{"formula": "ordered NiP0.5As0.5(11-20) slab", "sg": "No. 187", "case": "film 7.0 angstroms in thickness", "xc": "PBEsol", "work function [eV]": 5.1}
{"formula": "HfGeSe3S", "case": "sheet", "xc": "PBE", "work function [eV]": 6.0}
{"formula": "RuIrCo(11-20) slab", "sg": "No. 156", "case": "film 6.6 angstroms in thickness", "xc": "PBE", "work function [eV]": 4.5}
{"formula": "Au2Cu(0001) slab", "sg": "No. 164", "case": "film 13.3 angstroms in thickness", "xc": "PBEsol", "work function [eV]": 5.0}
{"formula": "TiNiGeSi(100) slab", "sg": "No. 31", "case": "film 3.9 angstroms in thickness", "xc": "RPBE", "work function [eV]": 4.4}
{"formula": "TiVO4(100) slab", "sg": "No. 31", "case": "film 3.7 angstroms in thickness", "xc": "PBEsol", "work function [eV]": 4.6}
{"formula": "ordered Ta0.5Nb0.5N", "case": "(10-10)-cut slab, thickness ≈ 10 Å, C substituted for the outermost N", "xc": "PBEsol", "work function [eV]": 4.6}
{"formula": "TiPtSi2", "sg": "Pmn21", "case": "(100) surface, 8.1 Å film", "xc": "PBE", "work function [eV]": 4.4}
{"formula": "CuO(101) slab", "sg": "No. 131", "case": "film 5.0 angstroms in thickness", "experimental value": "CuO (C2/c): work function 5.34 eV (photoemission)", "xc": "r2SCAN+D3(BJ)", "work function [eV]": 5.7}
{"formula": "AuCuSn2(11-20) slab", "sg": "No. 164", "case": "film 6.3 angstroms in thickness", "xc": "PBEsol", "work function [eV]": 4.4}
{"formula": "VNbS4(100) slab", "sg": "No. 65", "case": "film 8.2 angstroms in thickness", "xc": "PBEsol", "work function [eV]": 5.3}
{"formula": "ZrTaNb2N4(11-20) slab", "sg": "No. 156", "case": "film 7.5 angstroms in thickness", "xc": "PBEsol", "work function [eV]": 3.9}
{"formula": "PtCu4", "case": "(001)-cut slab, t_film ≈ 13 Å, surface ∥ parent {110}_cubic", "xc": "PBEsol", "work function [eV]": 4.4}
{"formula": "ordered PdSn0.5Ge0.5(100) slab", "sg": "No. 31", "case": "film 7.1 angstroms in thickness", "xc": "PBEsol", "work function [eV]": 4.5}
{"formula": "CeCuSb2(100) slab", "sg": "No. 129", "case": "film 8.7 angstroms in thickness", "xc": "PBEsol", "work function [eV]": 3.9}
{"formula": "FeCoPt(11-20) slab", "sg": "No. 156", "case": "film 5.3 angstroms in thickness", "xc": "PBEsol", "work function [eV]": 4.7}
{"formula": "RuWO5(010) slab", "sg": "No. 38", "case": "film 5.9 angstroms in thickness", "xc": "LDA", "work function [eV]": 5.3}
{"formula": "Fe(001) slab", "sg": "No. 225", "case": "film 13.6 angstroms in thickness", "experimental value": "Fe (Im-3m): work function 4.67 eV ((001) face)", "xc": "PBE", "remark": "doubtful", "work function [eV]": 4.5}
{"formula": "SrNi2As2(101) slab", "sg": "No. 139", "case": "film 7.7 angstroms in thickness", "xc": "rVV10", "work function [eV]": 4.4}
{"formula": "TiVCo2Si2(010) slab", "sg": "No. 11", "case": "film 5.5 angstroms in thickness", "xc": "PBEsol", "work function [eV]": 4.7}
{"formula": "V2WC3(10-10) slab", "sg": "No. 190", "case": "film 4.3 angstroms in thickness", "xc": "r²SCAN", "work function [eV]": 4.3}
{"formula": "zinc-blende TaC(110) slab", "case": "film 8.4 angstroms in thickness", "experimental value": "TaC (Fm-3m): work function 3.8 eV", "xc": "PW91", "work function [eV]": 4.2}
{"formula": "Ni3Al4(001) slab", "sg": "No. 12", "case": "film 9.1 angstroms in thickness", "xc": "vdW-DF-cx", "work function [eV]": 4.2}
{"formula": "NiAl", "case": "(110)-cut slab, ~10 Å thick", "xc": "RPBE", "work function [eV]": 4.5}